Within GFN1-xTB (tight binding), rhombohedral ordered In0.6Al0.4P (No. 160) is found to have a bulk modulus of 68 GPa.
rhombohedral In6AlN5As2 (No. 160) was studied in PET-OMat-S (machine-learned potential), where its bulk modulus equals 88 GPa.
cubic BaSnO3 (started as Pm-3m) was studied in DFT (PBE), where its bulk modulus equals 119 GPa. As measured, it has a bulk modulus of 146 GPa (cubic, ceramic).
B2 TiCu (No. 221) was studied in PET-OMAD-S (machine-learned potential), where its bulk modulus equals 131 GPa.
Within DFT (PBE), tetragonal TaP4 (No. 123) is found to have a bulk modulus of 123 GPa.
trigonal ordered In0.5Ga0.5P (No. 156) was studied in GFN1-xTB (tight binding), where its bulk modulus equals 71 GPa.
Within PET-OMat-S (machine-learned potential), Ag7In5 (Imm2) is found to have a bulk modulus of 64 GPa.
ZrRuSi2 (P4/mmm) was studied in PET-OMat-S (machine-learned potential), where its bulk modulus equals 171 GPa.
Within MACE-MPA-0 (machine-learned potential), orthorhombic BiAsO4 (No. 65) is found to have a bulk modulus of 160 GPa.
trigonal RuCoPtSi6 (No. 156) was studied in PET-OMat-S (machine-learned potential), where its bulk modulus equals 156 GPa.
Within DFT (PBEsol), tetragonal Ca2TiFeO6 (No. 123) is found to have a bulk modulus of 182 GPa.
monoclinic Ga2Al2GeO8 (No. 12) was studied in MACE-MPA-0 (machine-learned potential), where its bulk modulus equals 161 GPa.
Within PET-OMat-S (machine-learned potential), Ni3SeO6 (R3) is found to have a bulk modulus of 160 GPa.
monoclinic RuPdSi2 (No. 4) was studied in SevenNet-l3i5 (machine-learned potential), where its bulk modulus equals 213 GPa.
trigonal In2S3 (No. 164) was studied in PET-OMat-S+D3(BJ) (machine-learned potential), where its bulk modulus equals 41 GPa. Experiment gives In2S3 (I41/amd) a bulk modulus of 57 GPa (powder, 300 K, synchrotron X-ray diffraction in a diamond anvil cell).
Within DFT (PBE), Y2InN3 (P-3m1) is found to have a bulk modulus of 157 GPa.
Within DFT (PBEsol), ThAsTe (P4/nmm) is found to have a bulk modulus of 84 GPa.
Within SevenNet-l3i5 (machine-learned potential), L21 Ni2MgSn is found to have a bulk modulus of 116 GPa.
Within DFT (PBEsol), willemite-II Si3N4 is found to have a bulk modulus of 261 GPa. Measurements on Si3N4 (β, P63/m) find a bulk modulus of 236 GPa.
Within PET-OMat-S (machine-learned potential), rhombohedral Ca2Hg3Ge (No. 166) is found to have a bulk modulus of 49 GPa.
monoclinic Cd4SeSTe2 (No. 10) was studied in MACE-MPA-0 (machine-learned potential), where its bulk modulus equals 48 GPa.
BiSbSe3 (R3m) was studied in PET-OMat-S+D3(BJ) (machine-learned potential), where its bulk modulus equals 39 GPa.
orthorhombic RbPbI3 (No. 63) was studied in DFT (PBEsol), where its bulk modulus equals 16 GPa.
Within DFT (PBE), wurtzite ZnSe (P63mc) is found to have a bulk modulus of 57 GPa. In the lab, ZnSe (F-43m) shows a bulk modulus of 64.57 GPa.
cubic RuGe (No. 221) was studied in DFT (r2SCAN), where its bulk modulus equals 233 GPa.
VNbCN (P3m1) was studied in PET-OMAD-S (machine-learned potential), where its bulk modulus equals 291 GPa.
Within DFT (PBEsol), orthorhombic Sb2GaP2As (No. 44) is found to have a bulk modulus of 59 GPa.
β-MoSi2 was studied in MACE-MPA-0 (machine-learned potential), where its bulk modulus equals 261 GPa. Experimentally, MoSi2 (I4/mmm) has a bulk modulus of 210 GPa.
cubic LiCdBi (No. 216) (on the lattice of LiMgBi) was studied in vdW-DF-cx (remark: doubtful: the differences between the cells may be largely numerical noise or rounding), where its bulk modulus equals 38 GPa.
rhombohedral SnCdF4 (No. 166) was studied in DFT (PBE), where its bulk modulus equals 81 GPa.
Within SevenNet-l3i5 (machine-learned potential), hexagonal HfSiC2 (No. 186) is found to have a bulk modulus of 160 GPa.
B20 CoSi (No. 198) (on the lattice of CoGe) was studied in DFT (PBEsol), where its bulk modulus equals 109 GPa. In experiments on unstrained CoSi (P213), the bulk modulus is 207 GPa.